Q: What does r2SCAN meta-GGA give for LaZrAgN (space group Cmcm, orthorhombic) ((100) plane strained biaxially by -2%)?
A: The DOS near EF (about ±0.2 eV) is 0.580 states/eV per atom, the strain energy per atom is 10.99 meV per atom and the average in-plane stress (σxx + σyy)/2 (tensile > 0) is -4.339 GPa.

Q: What does r2SCAN meta-GGA give for Ga2Al5Bi7 (space group R3m, rhombohedral)?
A: The crystallographic density Dx is 6.406 g/cc, the mean nearest-neighbour distance is 2.753 angstrom, the unit cell dimension a is 4.503 angstrom, the unit-cell edge length c is 76.94 angstrom and the average nearest-neighbor distance at the 4-coordinate Bi site is 2.754 angstrom.

Q: What does DD-RSH-CAM give for ZnAl2Se4 (zinc aluminum selenide) (space group R-3m, rhombohedral)?
A: The calculated minimum direct band gap is 2.525 eV.
As measured, ZnAl2Se4 (I-4) has a band gap of 3.52 eV (13 K, optical energy gap).

Q: What does DFT (PBEsol) give for delafossite InAgO2 (space group R-3m, rhombohedral) (shear strain of +2.25% between the [1-100] and [11-20] directions) (remark: doubtful: the gap is so narrow that the bands may be inverted)?
A: The reciprocal of the direction-averaged inverse hole effective mass is 0.831 m_0.

Task: estimate the DFT (PBEsol) result for CoAu2SnIn (space group P3m1, trigonal) (FM state).
Answer: unit cell dimension a 4.463 angstrom, unit-cell edge length c 5.431 angstrom, crystallographic density Dx 12.16 g/cc and mean nearest-neighbour distance 2.662 angstrom

Q: What does TASK give for Re2Se3Te (space group P-6m2, hexagonal)?
A: The DOS near EF (about ±0.4 eV) is 0.466 states/eV per atom, the electron spin polarization in an energy window around EF is 71.46 % and the largest local spin magnetic moment μ_spin is 1.122 Bohr magnetons.

Task: estimate the DFT (PBEsol) result for Cr3AgSe8 (space group C2/m) (spins ferromagnetic).
Answer: magnetic moment per atom 0.3 μ_B/atom

Q: What does MACE-MPA-0 (machine-learned potential) give for Mo2Sb3 (space group R-3c)?
A: The heat of formation is 0.1 eV atom⁻¹.

Q: What does r2SCAN meta-GGA give for Nb2VCr2N5 (space group R3m, rhombohedral) (remark: doubtful: it includes the strain energy of another functional's geometry)?
A: The heat of formation is -0.9 eV atom⁻¹.

Q: What does r2SCAN meta-GGA give for Ru2CuAl6 (space group C2/m, monoclinic) (uniaxially strained by +2.4% along [100])?
A: The unit cell dimension a is 9.165 angstrom, the cell length b is 3.117 angstrom, the unit-cell edge length c is 9.337 angstrom, the crystallographic density Dx is 5.675 g/cc, the mean nearest-neighbour distance is 2.570 angstrom and the minimum first-shell coordination distance d_min of Al is 2.552 angstrom.

Q: What does PET-OMat-S (machine-learned potential) give for MnAuPd (space group I4mm, tetragonal) (remark: not the ground state; without LO-TO splitting)?
A: The highest Γ-point phonon frequency is 186 cm^-1.

Task: estimate the MACE-MPA-0 (machine-learned potential) result for In5Ga3P8 (space group C2/m, monoclinic).
Answer: K0 88 GPa

Task: estimate the HSE06 hybrid DFT result for In2Ga5As7 (space group R3m, rhombohedral).
Answer: calculated minimum direct band gap 0.678 eV

Task: estimate the DFT (PBEsol) result for Co3Ni4 (space group I4/mmm, tetragonal).
Answer: unit cell dimension a 2.438 angstrom, unit-cell edge length c 24.38 angstrom, crystallographic density Dx 9.434 g/cc, mean nearest-neighbour distance 2.438 angstrom, minimum first-shell coordination distance d_min of Ni 2.438 angstrom and distance from nickel to the furthest atom in its first coordination sphere 2.472 angstrom

Q: What does vdW-DF give for Ca2MnS3 (space group C2/m, monoclinic) (pressurized to 6 GPa)?
A: The calculated Eg is 0.8 eV.

Task: estimate the DFT (PBEsol) result for CoLa2C2 (space group I4/mmm, tetragonal).
Answer: heat of formation 0.0 eV atom⁻¹

Q: What does HSE06 hybrid DFT give for NaScO2 (space group R-3m, rhombohedral)?
A: The electron band mass is 0.53 m_0.

Q: What does DFT (PBEsol) give for Mg2Ni2Si3 (space group C2/m, monoclinic) (pressurized to 8 GPa)?
A: The DOS near EF (about ±0.2 eV) is 0.282 states/eV per atom.

Q: What does r2SCAN meta-GGA give for Hf5ZrSe8 (space group P1, triclinic) (uniaxially strained by -0.5% along [001])?
A: The distance from selenium to the furthest atom in its first coordination sphere is 2.926 angstrom and the mean transverse normal strain is 0.176 %.

Task: estimate the DFT-LDA result for Fe6InSb (space group P4/mmm, tetragonal) (under biaxial strain of +3.6% in the (001) plane, other dimensions fixed).
Answer: strain energy per atom 38.18 meV per atom and average in-plane stress (σxx + σyy)/2 (tensile > 0) 11.99 GPa

Task: estimate the HSE06 hybrid DFT result for Sc2Sn (space group P4/nmm, tetragonal) (remark: doubtful: it includes the strain energy of another functional's geometry).
Answer: heat of formation -0.7 eV atom⁻¹

Q: What does PET-MAD-S 1.6 (machine-learned potential) give for Cu3AlGa2Te6 (space group Cm) (Cm order with 40% unlike pairs)?
A: The isotropic shear modulus μ (Hill approximation) is 21.58 GPa, the VRH-averaged elastic modulus E is 56.64 GPa, the highest zone-center phonon frequency of the computed cell is 347.9 cm^-1, the ΔE vs. P31m order is -9.370 meV per atom, the Poisson's ratio (Voigt–Reuss–Hill average) is 0.312 and the longitudinal sound velocity vl (polycrystalline) is 3.750 km s⁻¹.

Task: estimate the rev-vdW-DF2 result for ScGeSbTe4 (space group R3m, rhombohedral).
Answer: DOS near EF (about ±0.2 eV) 0.120 states/eV per atom

Q: What does MVS give for CoCuAl5 (space group R3m, rhombohedral)?
A: The magnetic moment per atom is 0.1 μ_B/atom.